Calculated properties

When Zr3CN (space group R-3, no. 148) is calculated with WC, the density of states within about 0.2 eV of the Fermi level is 0.737 states/eV per atom.

We ran PBE on Na2ReMoO6 (space group R-3, no. 148) (shear strain of +2.4% between the [1-100] and [0001] directions) and found that its density of states within about 0.2 eV of the Fermi level is 0.278 states/eV per atom, its energy relative to the unstrained cell is 2.102 meV/atom and its shear stress is 2.565 GPa.

We ran PBE+D3(BJ) on HfTaSe4 (space group P2/m) and found that its density of states within about 0.2 eV of the Fermi level is 0.344 states/eV per atom, its shear modulus (Hill average) is 32.66 GPa and its Young's modulus (Hill average) is 77.94 GPa.

We ran PBEsol on HfTiW2Si4 (space group Pm) and found that its density of states within about 0.2 eV of the Fermi level is 0.345 states/eV per atom.

We ran r2SCAN on TaSnS2Se2 (space group P3m1) (-2.4% biaxial strain in the (0001) plane) and found that its density of states within about 0.2 eV of the Fermi level is 0.288 states/eV per atom.

We ran PBEsol on LiAgFeTe2 (space group C2/m, no. 12) (remark: not the ground state) and found that its density of states within about 0.2 eV of the Fermi level is 0.924 states/eV per atom, its spin polarisation near the Fermi level is -68.44 % and its largest spin moment on one atom is 2.855 μB.

We ran PBEsol on CaCu5 (space group P6/mmm, no. 191) and found that its density of states within about 0.2 eV of the Fermi level is 0.428 states/eV per atom.

When gamma-CuTi-type TiAg (pressurized to 3 GPa) is calculated with LDA (remark: doubtful), the density of states within about 0.2 eV of the Fermi level is 0.514 states/eV per atom and the mean Fermi velocity is 3.465 10⁵ m/s.

We ran LDA on PtCd2Zn (space group P4/mmm, no. 123) (uniaxial [001] strain of +1%) and found that its density of states within about 0.2 eV of the Fermi level is 0.337 states/eV per atom, its mean Fermi velocity is 9.708 10⁵ m/s and its uniaxial stress, positive in tension is 0.315 GPa.

When RuCuGa4 (space group Pmmm, no. 47) (+0.75% (001) biaxial strain) is calculated with PBE+rVV10L, the density of states within about 0.2 eV of the Fermi level is 0.357 states/eV per atom.

When shandite Ni3Sn2S2 (pressurized to 5 GPa) is calculated with LDA, the density of states within about 0.2 eV of the Fermi level is 0.463 states/eV per atom.

When ScV2N2Cl (space group P-6m2) is calculated with SCAN, the density of states within about 0.2 eV of the Fermi level is 0.672 states/eV per atom.

When Ta2CrN3 (space group P-6m2, no. 187) (pressurized to 4 GPa) is calculated with LAK, the density of states within about 0.2 eV of the Fermi level is 0.462 states/eV per atom.

When marcasite-type chromium diantimonide is calculated with TPSS (remark: not the ground state), the density of states within about 0.2 eV of the Fermi level is 0.514 states/eV per atom, the spin polarisation near the Fermi level is -90.27 % and the largest spin moment on one atom is 2.067 μB. When it is measured, the ordered moment is 1.94 μB (marcasite, for Cr, neutron diffraction).

We ran PBEsol on α-cobalt (space group P63/mmc, no. 194) (-1.2% (0001) biaxial strain) and found that its density of states within about 0.2 eV of the Fermi level is 0.864 states/eV per atom, its spin polarisation near the Fermi level is -62.40 %, its largest spin moment on one atom is 1.558 μB, its energy relative to the unstrained cell is 5.168 meV/atom and its mean in-plane stress, positive in tension is -6.532 GPa. Experiment gives unstrained Co (P63/mmc) an ordered moment of 1.71 μB (powder, for Co).

We ran PBEsol on NbRu (space group Cmmm, no. 65) and found that its density of states within about 0.2 eV of the Fermi level is 1.196 states/eV per atom, its mean Fermi velocity is 4.507 10⁵ m/s and its energy relative to the CsCl type structure is 92.31 meV/atom.

When TaPtS2Se2 (space group P-3m1, no. 164) is calculated with PBE+D3(BJ), the density of states within about 0.2 eV of the Fermi level is 0.343 states/eV per atom.

When molybdenum is calculated with PBEsol, the density of states within about 0.2 eV of the Fermi level is 0.621 states/eV per atom, the mean Fermi velocity is 7.984 10⁵ m/s, the shear modulus (Hill average) is 124.9 GPa, the Young's modulus (Hill average) is 326.3 GPa, the elastic constant C11 is 494.4 GPa and the elastic constant C12 is 174.4 GPa. Experimentally, Mo (Im-3m) has a shear modulus of 122 GPa (298 K), a Young's modulus of 343 GPa (single crystal or bulk), a C11 of 463 GPa (single crystal, 293 K) and a C12 of 176 GPa (single crystal, 293 K, ultrasonic).

We ran TPSS on LaAl2Ge2 (space group P-3m1, no. 164) and found that its density of states within about 0.2 eV of the Fermi level is 0.365 states/eV per atom.

We ran BLYP on PdAu (space group R-3m) (+2.25% biaxial strain in the (0001) plane, other dimensions held) and found that its density of states within about 0.2 eV of the Fermi level is 0.696 states/eV per atom, its mean Fermi velocity is 4.595 10⁵ m/s, its energy relative to the unstrained cell is 13.35 meV/atom and its mean in-plane stress, positive in tension is 4.945 GPa.

We ran PBEsol on HfZr3CN3 (space group Amm2, no. 38) (uniaxial [001] strain of -3.6%) and found that its density of states within about 0.2 eV of the Fermi level is 0.259 states/eV per atom, its energy relative to the unstrained cell is 30.95 meV/atom and its uniaxial stress, positive in tension is -24.42 GPa.

When rock salt europium sulfide (space group Fm-3m, no. 225) (uniaxially strained by +1.6% along [111], zero transverse strain) is calculated with PBEsol (remark: doubtful), the density of states within about 0.2 eV of the Fermi level is 0.696 states/eV per atom and the spin polarisation near the Fermi level is 82.75 %.

When NiAs-type MnSb (space group P63/mmc) is calculated with PBE, the density of states within about 0.2 eV of the Fermi level is 0.619 states/eV per atom, the mean Fermi velocity is 4.019 10⁵ m/s, the spin polarisation near the Fermi level is -8.92 % and the largest spin moment on one atom is 3.096 μB. In experiments on it, the ordered moment is 3.3 μB (powder, for Mn, 293 K, form factor extrapolated to H = 0, neutron diffraction).

When eta-Cu2In (pressurized to 2.5 GPa) is calculated with PBEsol, the density of states within about 0.2 eV of the Fermi level is 0.189 states/eV per atom.

We ran r2SCAN on TaMnB2 (space group Amm2) (-0.75% biaxial strain in the (010) plane) and found that its density of states within about 0.2 eV of the Fermi level is 0.254 states/eV per atom, its mean Fermi velocity is 4.102 10⁵ m/s, its spin polarisation near the Fermi level is 15.99 % and its largest spin moment on one atom is 2.366 μB.

We ran r2SCAN on Mg2SmNd (space group Fm-3m, no. 225) and found that its density of states within about 0.2 eV of the Fermi level is 3.659 states/eV per atom, its mean Fermi velocity is 0.890 10⁵ m/s, its spin polarisation near the Fermi level is 77.89 % and its largest spin moment on one atom is 5.849 μB.

When WVSe4 (space group P-6m2, no. 187) (lattice fixed to that of WVS4) is calculated with PBE+D3(BJ), the density of states within about 0.2 eV of the Fermi level is 0.409 states/eV per atom, the spin polarisation near the Fermi level is -13.85 % and the largest spin moment on one atom is 0.454 μB.

When HfTi2N3 (space group I4/mmm, no. 139) is calculated with WC, the density of states within about 0.2 eV of the Fermi level is 0.362 states/eV per atom.

When MnFeGe2 (space group P21) (-1.6% uniaxial strain along [100]) is calculated with LDA, the density of states within about 0.2 eV of the Fermi level is 0.901 states/eV per atom, the spin polarisation near the Fermi level is -42.80 % and the largest spin moment on one atom is 1.815 μB.

When InGaAsSb (space group R3m, no. 160) (-1.5% (0001) biaxial strain) is calculated with PBE, the density of states within about 0.2 eV of the Fermi level is 0.128 states/eV per atom, the energy relative to the unstrained cell is 3.966 meV/atom and the mean in-plane stress, positive in tension is -1.370 GPa.

When GeSi3C3Sn (space group P3m1, no. 156) (-1.5% (0001) biaxial strain) is calculated with AM05, the density of states within about 0.2 eV of the Fermi level is 0.173 states/eV per atom.

We ran WC on As2GaAlN4 (space group P3m1, no. 156) (lattice fixed to that of In2GaAlN4) and found that its density of states within about 0.2 eV of the Fermi level is 0.258 states/eV per atom.